* Fe$_2$CoPd in P4/mmm, with the lattice vectors of Fe$_2$CoNi: GGA-PBEsol magnetic moment per atom 1.87 μ_B/atom
* isoferroplatinum (Pt$_3$Fe): LDA (VWN) (remark: not the ground state) magnetic moment per atom 1.06 μ_B/atom; vs expt.: Fe0.25Pt0.75 (alloy, Fm-3m): saturation moment per atom 0.94 μB (4.2 K, magnetization)
* Co2Ge2Sm in No. 139, (001)-plane biaxial strain: -2.4%: r²SCAN (remark: doubtful: the cells may be in different spin or electronic states, so their differences needn't come from the stated change) magnetic moment per atom 1.17 μ_B/atom
* Gd2AuSn4 in P-4m2: revPBE magnetic moment per atom 2.04 μ_B/atom
* spinel CoFe$_2$O$_4$: GGA-PBE magnetic moment per atom 0.70 μ_B/atom; vs expt.: saturation moment per atom 0.529 μB (spinel)
* MnBiGaTe4, sheet, on the lattice of MnBiInTe4: RPBE magnetic moment per atom 0.66 μ_B/atom
* CrTaTe4 in Cmmm, #65: HSE magnetic moment per atom 0.51 μ_B/atom
* MnFeNi$_2$ in C2/m, ε_[100] = -1%, uniaxial: AM05 (remark: not the ground state) magnetic moment per atom 1.37 μ_B/atom
* Cd$_2$FeSiO$_5$ in P4/nmm: r²SCAN magnetic moment per atom 0.45 μ_B/atom
* CsGaRe$_2$O$_6$ in P4/mmm, under +3.38% shear between [100] and [001]: GGA-PBEsol (remark: doubtful: the run may have ended in a false, metastable or unconverged electronic or spin state) magnetic moment per atom 0.01 μ_B/atom
* Sr$_4$Mn$_3$F$_{14}$ in P$\bar{6}$2m: r²SCAN magnetic moment per atom 0.24 μ_B/atom
* La$_2$CoMnO$_6$ in Fm$\bar{3}$m: AM05 magnetic moment per atom 0.41 μ_B/atom; vs expt.: La2CoMnO6 (P21/c): saturation moment per atom 0.568 μB (powder, 5 K, vibrating-sample magnetometry at 5 T)